rhombohedral CoTaN2 (R-3m) / r²SCAN / computed electronic band gap 0.00 eV
Ba4Zn4Ge19 (R3) / HSE06 / computed electronic band gap 0.54 eV
trigonal Mg4Ti3N4 (P-3m1) / r²SCAN / computed electronic band gap 0.00 eV
MnGaO3 (P-1) / HSE06 / computed electronic band gap 3.49 eV
rhombohedral BaW6O12 (R-3) / HSE06 / computed electronic band gap 2.85 eV
trigonal Bi6Zn2Te4Se2S5 (P-3m1) / HSE06 / computed electronic band gap 0.53 eV
tetragonal GaTaO4 (gallium orthotantalate) (I4_1md) / HSE06 / computed electronic band gap 4.05 eV; vs experiment: GaTaO4 (P2/c): band gap = 4.61 eV (powder, diffuse reflectance)
orthorhombic Mg2Sc2Zr6C3N7 (Pmmm) / r²SCAN / computed electronic band gap 0.00 eV
tetragonal La3Co4Si2B2Br (I-4m2), NM calculation / r²SCAN / computed electronic band gap 0.00 eV
spinel cadmium aluminum oxide / HSE06 / computed electronic band gap 4.52 eV
rhombohedral CaPbAlNbO6 (R3) / HSE06 / computed electronic band gap 3.99 eV
CsGaTeS (C2/c) / r²SCAN / computed electronic band gap 2.64 eV